Ti$_{4}$Se$_{5}$ (space group I4/m)
functional: MACE-MPA-0 (machine-learned potential)
volume: 19 Å3/atom

rhombohedral barium titanate, (10$\bar{1}$0) in-plane biaxial strain of +1%
functional: vdW-DF-C09
volume: 13 Å3/atom
lab value: unstrained BaTiO3 (R3m): volume = 12.83 Å³/atom (diffraction)